Computed values

- ZrTe$_3$ (zirconium tritelluride) (P2$_1$/m, #11), scheme: MBD-FI, parts: layers: the tool for HSE06 with many-body dispersion HSE06 exfoliation energy without dispersion correction 2.7 meV Å⁻²
- Tl$_3$BO$_3$ (thallium(I) orthoborate) (P6$_3$/m, #176): r2SCAN+rVV10 V/N 19.3 Å³ per atom; vs experiment: volume 20.09 Å³/atom (diffraction)
- BaCaCl4 (P2/c): r2SCAN+rVV10 formation energy -2.89 eV/atom
- Mg$_3$TeO$_6$ (magnesium orthotellurate) (R$\bar{3}$, #148), (21$\bar{3}$4) face: r2SCAN meta-GGA E$_{surf}$ 1.51 J m⁻²
- Co$_5$Fe$_6$Mn (Cmmm, #65), (110) face: r2SCAN meta-GGA work function φ 4.19 eV
- Sc$_2$GeO$_5$ (C2/c, #15): r2SCAN meta-GGA theoretical density 3.97 g cm⁻³, formation energy ΔE$_{cp}$ relative to the most competing phases -7 meV atom⁻¹, energy of cohesion 6.39 eV/atom
- orthorhombic yttrium orthocobaltite: r2SCAN meta-GGA theoretical density 6.37 g cm⁻³, formation energy ΔE$_{cp}$ relative to the most competing phases 14 meV atom⁻¹
- GaPd$_2$Ba (Pmmn, #59), (100) face: r2SCAN meta-GGA r²SCAN adsorption energy of H -0.66 eV, ΔE$_{ads}$(CO) at the r²SCAN level -1.53 eV, E$_{ads}$(H) − E$_{ads}$(CO) (r²SCAN) 0.87 eV
- Ca2Ga2GeO7 (P21), (10-2) surface: r2SCAN meta-GGA valence band maximum below the vacuum level 6.24 eV
- Ba$_6$CaHfB$_6$O$_{18}$ (R$\bar{3}$, #148): r2SCAN meta-GGA theoretical density 5.09 g cm⁻³, formation energy ΔE$_{cp}$ relative to the most competing phases 0 meV atom⁻¹, energy of cohesion 6.52 eV/atom
- CoFe$_5$ (Cmmm, #65): r2SCAN meta-GGA formation energy of the most stable exchange antisite pair 0.04 eV
- GaZrRh$_2$ (I4/mmm, #139): r2SCAN meta-GGA formation energy -0.94 eV/atom